Within PBEsol, of the electrons alone, at long wavelengths, TlGe2SbSe6 (space group P1) is found to have an index of refraction of 3.340 and a birefringence Δn of 0.598.
Within HSE06, Tl3(SO4)F (space group P-43m) is found to have a computed Eg of 3.39 eV.
Within r2SCAN, Li3La3W2O12 (space group P1) is found to have an E_form of -2.94 eV per atom.
Within r2SCAN, AgMgInBr6 (space group R3) is found to have a CBM effective mass of 0.62 m0.
SrAg2GeS4 (space group I-42m) was studied in r2SCAN, where its magnetic moment equals 0.00 μB/atom.
NaSrYWO6 (space group F-43m) was studied in r2SCAN, where its magnetic moment equals 0.00 μB/atom.
Within r2SCAN, LiBe3GaS5 (space group P1) is found to have an optical dielectric constant of 4.93, a lowest zone-center optical phonon frequency of 155 cm^-1, a maximum zone-center phonon frequency with LO-TO splitting of 626 cm^-1 and a mean infrared-active phonon frequency of 329 cm^-1.
Pb2BiI (space group R-3m) was studied in r²SCAN+rVV10, where its magnetic moment equals 0.00 μB/atom.
Within r2SCAN, ZrN (space group P4/nmm) is found to have a volume of 11.4 Å^3/atom. Experimentally, ZrN (Fm-3m) has a volume of 11.99 Å³/atom (diffraction).
LiGeBr3 (space group R-3) was studied in DD-r²SCANH with spin-orbit coupling, where its computed Eg equals 4.32 eV.
BaPdBi (space group P-6m2) was studied in PBEsol, where its line resistivity at 8 nm linewidth and 300 K (square cross-section) equals 55.6 μΩ·cm.
Tl2PO3 (space group Pbca) was studied in r²SCAN+rVV10, where its mass density equals 7.52 g cm⁻³, its formation energy with respect to competing phases equals 34 meV per atom and its E_coh equals 4.46 eV per atom.
Within r2SCAN, CdGeO3 ilmenite (space group R-3) is found to have a static εr of 12.5.
InS (space group C2/m) was studied in r²SCAN+rVV10, where its volume equals 23.5 Å^3/atom. As measured, InS (Pnnm) has a volume of 23.29 Å³/atom (diffraction).
Within r²SCAN+D4 with independent particles and r²SCAN+D4's gap, 2H-WS2 (space group P6_3/mmc) is found to have an electronic contribution to the relative permittivity at the independent-particle level of 11.54 and a variation of the optical absorption onset with polarisation of 0.82 eV. In experiments on WS2 (3R, R3m), the electronic permittivity is 6.8 (along c, from reflectance at 0.83 um, at liquid-nitrogen temperature).
Within r²SCAN+rVV10, SbBr3 (space group Pnma) is found to have a volume of 33.2 Å^3/atom. As measured, it has a volume of 34.31 Å³/atom (diffraction).
Within at 0 K, r²SCAN, Ag2ZnGeS4 (space group I-42m) is found to have a largest linear electro-optic coefficient at constant strain of 2.95 pm/V, a highest clamped EO figure of merit n³r of 50.8 pm/V and a maximum clamped electro-optic figure of merit n³r/ε (ε along the field) of 5.24 pm/V.
Within r²SCAN+rVV10, SrIn4I6 (space group P4/mnc) is found to have a computed smallest valence-to-conduction band separation at the same k-point of 1.58 eV.
Within r²SCAN+rVV10, Na3PS4 (space group Pmn2_1) is found to have a magnetic moment of 0.00 μB/atom.
Within r²SCAN+rVV10, MgAl2Te4 (space group R-3m) is found to have a mass density of 4.51 g cm⁻³, a formation energy with respect to competing phases of 33 meV per atom and an E_coh of 3.42 eV per atom.
Within r2SCAN, Na2SO4 (space group C2) is found to have a volume of 14.0 Å^3/atom. Measurements on Na2SO4 (Cmcm) find a volume of 12.57 Å³/atom (diffraction).
Within r2SCAN, SrMg4Sb2Te2 (space group P-3m1) is found to have a hole effective mass in the heaviest direction of 6.13 m0, an energy separation between the highest and second-highest valence bands at the VBM k-point of 0.00 eV, a minimum interband spacing to the next-higher band over near-edge electron states of 0.21 eV, a minimum energy spacing between the highest and second-highest valence bands near the band edge of 0.00 eV and an electron Fermi surface complexity factor (r2SCAN) of 5.0.
YBi2O4Cl (space group P4/mmm) (gap: HSE06, wavelength: 589, thickness: 500) was studied in HSE06, changed by as much as spin-orbit coupling changes PBE's, where its computed energy gap including spin-orbit interaction equals 2.24 eV. Measurements on it find a band gap of 2.5 eV (powder, diffuse reflectance).
Within HSE06 with spin-orbit coupling, alpha-BiB3O6 (space group C2) is found to have a proportion of conduction band edge spin polarization along one axis, HSE06 hybrid functional of 63 %, a CBM spin splitting (HSE06) of 336 meV, a HSE06+SOC band gap of 4.93 eV, a HSE06 spin-splitting energy ΔE at the VBM of 64 meV, a Rashba spin-orbit coupling parameter at the bottom of the conduction band in HSE06 of 0.88 eV Å and an overall proportion of CBM spin polarization along one axis from HSE06 of 61 %. Measurements on it find a band gap of 4.55 eV (single crystal).
Within HSE06, LiTaN2 (space group R-3m) is found to have a computed Eg of 2.04 eV.
Within HSE06, RbCdAs (space group P6_3/mmc) is found to have a computed Eg of 0.49 eV.
Within Boltzmann equation in r²SCAN, CaZn2P2 (space group P-3m1) is found to have a fraction of the phonon thermal conductivity carried by interband tunneling at 300 K (r2SCAN BTE) of 2 %, a r2SCAN direction-averaged lattice thermal conductivity κL at 300 K of 6.33 W/mK, a κL anisotropy (max/min) at 300 K from the r²SCAN phonon BTE of 1.47, a lowest principal lattice thermal conductivity at 300 K from the phonon Boltzmann equation with r2SCAN force constants of 4.81 W/mK and a mean phonon Γ/ω at 300 K (r2SCAN BTE) of 2.4 %. In the lab, it shows a thermal conductivity of 3.3 W/(m K) (295 K, experimental lattice thermal conductivity).
Within r2SCAN, SiO2 (space group I-42d) is found to have an optical dielectric constant of 2.19. Experimentally, SiO2 (α-quartz, P3121) has an electronic permittivity of 2.4.
Within r2SCAN, AgInGeS4 (space group I-4) is found to have a mass density of 4.28 g cm⁻³, a formation energy with respect to competing phases of -2 meV per atom and an E_coh of 3.50 eV per atom.
Within r²SCAN+rVV10, LiWO3(OH)·H2O (space group P2_1) is found to have a magnetic moment of 0.00 μB/atom.
Tl3PO3S (space group R-3) was studied in r²SCAN+rVV10, where its E_form equals -1.34 eV per atom.
Within r²SCAN+rVV10, Lu2SnC (space group P63/mmc) is found to have a largest plasma energy ħω_p along any direction of 5.69 eV and a range of the plasma energy ħω_p over all directions (highest minus lowest) of 4.39 eV.